When rhombohedral Pb3SnTe5Zn in R3m, #160 (in the unit cell of Pb3CdSnTe5) is calculated with HSE06, the calculated VBM–CBM gap is 0.25 eV.
When rhombohedral lanthanum aluminum oxide is calculated with TPSSh, the calculated VBM–CBM gap is 4.88 eV. Experiment gives it a band gap of 5.6 eV (perovskite).
When tetragonal CdCsLiS2 in I-4m2, #119 is calculated with r2SCAN, the calculated VBM–CBM gap is 2.68 eV.
When tetragonal AgAlS4Sn in I-4, #82 is calculated with HSE06, the calculated VBM–CBM gap is 2.77 eV.
We ran WC on Zr2RuN3 in P-3m1 and found that its calculated VBM–CBM gap is 0.00 eV.
When cubic CdMg3O4 in P-43m, #215 (in the unit cell of Mg3ZnO4) is calculated with WC, the calculated VBM–CBM gap is 2.25 eV.
When rhombohedral N2VZn in R-3m, #166 is calculated with PBEsol+DMFT, the calculated VBM–CBM gap is 0.00 eV.
We ran HSE06 on Mg2Si2P3As in C2 and found that its calculated VBM–CBM gap is 1.95 eV.
We ran r2SCAN on monoclinic CdMg2O4Zn in Cm, #8 ((001) biaxial strain, ε = +0.5%) and found that its calculated VBM–CBM gap is 1.89 eV.
We ran rVV10 on SnBi4Se7 in P-3m1 (on the lattice of SnBi4S7) and found that its calculated VBM–CBM gap is 0.00 eV.
We ran PBEsol on monoclinic GeO6Si2 in Cm, #8 and found that its calculated VBM–CBM gap is 4.10 eV.
We ran HSE06 on tetragonal O4Sc4Zr in I4/m, #87 (in the unit cell of Sc4ZrN4) and found that its calculated VBM–CBM gap is 0.00 eV.
We ran HSE06 on B3 magnesium telluride (under uniaxial strain of +1% in the [001] direction) and found that its calculated VBM–CBM gap is 3.23 eV. As measured, unstrained MgTe (F-43m) has a band gap of 3.5 eV (quoted in the Experimental column of Table 1).
When CuAu-ordered AlGaN2 (superlattice with 1/1 periodicity) is calculated with LDA, the calculated VBM–CBM gap is 2.96 eV.
When monoclinic Ba2Br2HgO2 in C2/m, #12 (under uniaxial strain of -1.2% in the [001] direction) is calculated with LDA, the calculated VBM–CBM gap is 3.26 eV.
We ran HSE06 on AlB2N3 in P63mc (-1.5% biaxial strain in the (0001) plane, other dimensions held) and found that its calculated VBM–CBM gap is 5.02 eV.
We ran HISS on tetragonal GaH5K2 in P4/mmm, #123 (in the unit cell of K2AlH5) and found that its calculated VBM–CBM gap is 2.49 eV.
When tetragonal As2In3Sb in I-4m2, #119 is calculated with PBEsol+D3(BJ), the calculated VBM–CBM gap is 0.00 eV.
We ran rev-vdW-DF2 on hexagonal elemental nitrogen (N) in P6_3/mmc, #194 (remark: doubtful: two programs disagree under rev-vdW-DF2) and found that its calculated VBM–CBM gap is 6.99 eV. Measurements on N2 (Pa-3) find an optical gap of 8.5 eV (film, 6 K, VUV absorption).
We ran r2SCAN on InAlPAs in P3m1 (-1.5% uniaxial strain along [1-100]) and found that its calculated VBM–CBM gap is 1.63 eV.
We ran HSE12s on Pd2Ni4AgAuSn4 in Immm and found that its calculated VBM–CBM gap is 0.00 eV.
We ran MN12-SX on wurtzite magnesium selenide in P6_3mc, #186 and found that its calculated VBM–CBM gap is 3.71 eV. In experiments on MgSe (zinc blende, F-43m), the band gap is 4.05 eV (300 K).
We ran rVV10 on triclinic NOS2 in P-1, #2 and found that its calculated VBM–CBM gap is 1.79 eV.
When triclinic AlHg2I4In in P1, #1 ((001)-plane biaxial strain: +2.25%, cell clamped out of plane) is calculated with HSE06, the calculated VBM–CBM gap is 2.69 eV.